PET-OMat-S (machine-learned potential) predicts that MgPdAg<sub>4</sub>Au<sub>2</sub> in Fmmm has a V/N of 17.4 Å³ per atom.
revTPSS gives cerium substituting for zirconium (CeZr) in cubic BaZrO<sub>3</sub> in Pm-3m (1 in 7) (remark: doubtful: it includes the strain energy of another functional's geometry) a ΔE<sub>sub</sub> of 1.27 eV.
GGA-PBEsol gives a neutral boron vacancy defect (VB) in In<sub>3</sub>BN<sub>4</sub> in P-43m (64-atom cell) a N(E) within ~0.4 eV of E<sub>F</sub> of 0.320 states/eV per atom.
HSE predicts that Se substituting for S in Ag2CuSbS4 in I-42m (1 in 16) (remark: doubtful: it includes the strain energy of another functional's geometry) has a ΔE<sub>sub</sub> of 0.06 eV.
MACE-MPA-0 (machine-learned potential) predicts that the (10-10) facet of LaPd<sub>2</sub>Ga in P6<sub>3</sub>/mmc (3.8 Å film) has a surface energy σ of 1.26 J m⁻².
optPBE-vdW predicts that the (11-20) facet of ZrNiCuAl in P-6m2 (6.2 Å film) (remark: doubtful: it includes the strain energy of another functional's geometry) has a surface energy σ of 1.89 J m⁻².
HSE12s predicts that δ-AuSn has a N(E) within ~0.4 eV of E<sub>F</sub> of 0.307 states/eV per atom.
GGA-PBEsol gives InPd<sub>4</sub>Bi<sub>3</sub> in Imm2 a V/N of 21.4 Å³ per atom.
r²SCAN predicts that the (010) surface of HfCo6Zn5 in Cmmm (6.1 Å film) has a magnetization M of 0.58 Bohr magnetons per atom.
GGA-PBEsol predicts that a (10-11)-cut slab of VSn (about 8 Å thick) has a N(E) within ~0.2 eV of E<sub>F</sub> of 0.897 states/eV per atom.
r²SCAN+D3(BJ)-ATM gives nitrogen substituting for oxygen (NO) (2-fold site) in Ca<sub>3</sub>Ga<sub>2</sub>O<sub>6</sub> in I4/mmm (16.7% N) a total spin moment m<sub>s</sub> of the cell of 1 μ_B and a highest spin magnetic moment among all atomic sites of 0.705 μ_B.
r²SCAN predicts that a neutral palladium vacancy defect (VPd) (site 2 of 4) in Y<sub>2</sub>ZrPd<sub>9</sub> in P4/mmm (24-atom cell) has an avg. 1NN radial relaxation around the defect (+ outward, − inward) of -0.014 Å and a maximum host-atom displacement of 0.075 Å.
As measured, Fe2B (I4/mcm) has an ordered moment of 1.9 μB (tetragonal CuAl2-type, for Fe). GGA-PBEsol predicts that tetragonal Fe<sub>2</sub>B has a N(E) within ~0.4 eV of E<sub>F</sub> of 0.863 states/eV per atom, a spin polarisation near the Fermi level of -6.95 % and a highest spin magnetic moment among all atomic sites of 1.751 μ_B.
r²SCAN+SOC gives a neutral carbon vacancy defect (Va<sub>C</sub>) in MgV<sub>4</sub>GaC<sub>2</sub> in P-6m2 (32-atom cell) a N(E) within ~0.4 eV of E<sub>F</sub> of 0.718 states/eV per atom.
r²SCAN predicts that a (10-11) film of Fe3Ga2 (about 8 Å thick, with Ru for the outermost Fe) has a magnetization M of 1.29 Bohr magnetons per atom.
vdW-DF3-opt1 gives the (101) facet of Y<sub>5</sub>Sc<sub>4</sub>In<sub>4</sub> in I4/m (4.4 Å film) a N(E) within ~0.2 eV of E<sub>F</sub> of 1.103 states/eV per atom.
WC gives a neutral niobium vacancy defect (VNb) in Ba<sub>3</sub>MnNb<sub>2</sub>O<sub>9</sub> in P-3m1 (30-atom cell) a total spin moment m<sub>s</sub> of the cell of 5 μ_B and a highest spin magnetic moment among all atomic sites of 2.593 μ_B.
GGA-PBEsol gives the neutral scandium self-interstitial (Sc<sub>i</sub>) in Sc<sub>8</sub>Se in P-62m (27-atom cell, Se-rich) a defect formation enthalpy ΔH<sub>f</sub> of 3.13 eV.
r²SCAN+D3(BJ)-ATM predicts that strontium substituting for potassium (Sr<sub>K</sub>) in perovskite KVF<sub>3</sub> (1 in 8) (remark: not the ground state) has a total spin moment m<sub>s</sub> of the cell of 24.93 μ_B and a highest spin magnetic moment among all atomic sites of 2.459 μ_B.
GGA-PBEsol gives Pd3In7 in Im-3m a N(E) within ~0.4 eV of E<sub>F</sub> of 0.253 states/eV per atom.
MACE-MPA-0 (machine-learned potential) predicts that RhCu4Ag4 in I4/mmm has a V/N of 15.0 Å³ per atom.
r²SCAN+rVV10 predicts that CaSn2Te3 in P-3m1 has a hole conductivity effective mass (directional harmonic mean) of 0.117 m_e.
PET-OMat-S (machine-learned potential) predicts that SrLaCoH<sub>6</sub> in F-43m has a lowest ω<sub>opt</sub>(Γ) (< 0 if imaginary) of 131.7 cm^-1.
GGA-PBEsol gives the (100) facet of ordered PbSe<sub>0.5</sub>Te<sub>0.5</sub> in I4<sub>1</sub>/amd (12.6 Å film) an ionization energy of 4.45 eV.
optB88-vdW predicts that Hf2SnS6 in P-31m (remark: doubtful: it includes the strain energy of another functional's geometry) has a ΔH<sub>f</sub> of -1.33 eV per atom.
r²SCAN gives the (110) facet of half-Heusler TiRhSb in F-43m (8.6 Å film) an ionization energy of 4.35 eV.
MS-PBEl gives the (110) surface of Pt5Ag in P4/mmm (3.9 Å film) a work function φ of 5.49 eV.
GGA-PBEsol predicts that the (100) surface of stannite Cu2HgSiTe4 in I-42m (6.1 Å film) has an E<sub>vac</sub> − E<sub>CBM</sub> of 4.24 eV.
HSE predicts that germanium substituting for sulfur (GeS) in chalcopyrite CuGaS<sub>2</sub> in I-42d (1 in 16) (remark: doubtful) has a total spin moment m<sub>s</sub> of the cell of 0.500 μ_B and a highest spin magnetic moment among all atomic sites of 0.123 μ_B.
r²SCAN predicts that the (100) facet of Hf<sub>2</sub>CoGe<sub>2</sub> in P4/mbm (9.3 Å film) has a work function φ of 3.85 eV.
GGA-PBEsol predicts that Ga<sub>12</sub>TeSe<sub>5</sub>S<sub>4</sub> in P2/m has a ΔH<sub>f</sub> of -0.38 eV per atom.
HSE predicts that lead substituting for copper (PbCu) in AgCu<sub>2</sub>PS<sub>4</sub> in Pmn2<sub>1</sub> (1 in 8) has a calculated HOMO-LUMO energy gap ΔE<sub>HL</sub> of 0.820 eV, a total spin moment m<sub>s</sub> of the cell of 1 μ_B and a highest spin magnetic moment among all atomic sites of 0.221 μ_B.